DFT results

Crystal; measured; Theory; Remark; Theoretical band gap [eV]
post-perovskite CaO3Ru; CaO3Ru (Pnma): band gap = 0 eV (a metal, no gap); hybrid DFT (HSE06); doubtful: a missing or small moment may come from starting with too little spin, or none; 0.00